crystal  space group  functional  calculated bandgap energy [eV]  measured
Zr₂SnSe₆  P3̄1m  hybrid DFT (HSE06)  0.47  -
TaI₂Cl₂  Immm  DD-r2SCANH with spin-orbit coupling  2.49  -
Na₃AuPb₄  Pmmn  hybrid DFT (HSE06)  0.00  -
ZnZrTa2O8  P2  evGW0  5.71  -
β-nickel pyrophosphate  -  r2SCAN+U  4.04  -
K₂FeSe₂  Ibam  r2SCAN+rVV10  1.26  -
K₄RhO₅  I4  DFT (r2SCAN)  1.13  -
Cu₂CdO₂  P4₁2₁2  DFT (r2SCAN)  0.47  -
EuWN₂H  P4/mmm  DFT (r2SCAN)  0.00  -
Tl₂Al₄Te₉  P1̄  r2SCAN+rVV10  1.29  -
Cs₃CuO₃  P6₃/m  DFT (r2SCAN)  0.94  -
LuMn₂Si₂  I4/mmm  DFT (r2SCAN)  0.00  -
Ba₃Ge₂O₇  C2  hybrid DFT (HSE06)  5.56  -
Rb₂Pb₂O₃  I2₁3  hybrid DFT (HSE06)  2.48  -
Li₂SnS₃  C2/m  hybrid DFT (HSE06)  2.33  Li2SnS3 (C2/c): band gap = 2.38 eV
MgPdCd  P3̄m1  DFT (r2SCAN)  0.00  -
BaCd₂ZnSe₄  I4̄2m  r2SCAN+rVV10  0.34  -
K₂PdClF₃  Amm2  GW (G₀W₀@HSE06)  5.43  -
PTeO3F3  Cc  DD-r2SCANH with spin-orbit coupling  8.33  -
copper(I) bromide  Cmme  HSE06+D3  3.27  CuBr (zincblende, F-43m): band gap = 3.0 eV (direct, approximate)
LaCoC  P42/mmc  DFT-PBEsol  0.00  -
Gd₄C₂SeF₂  R3̄m  DFT (r2SCAN)  0.50  -
HfNi₃H₄  I4̄2m  DFT (r2SCAN)  0.00  -
RbK₂AlO₃  C2/m  DFT (r2SCAN)  3.60  -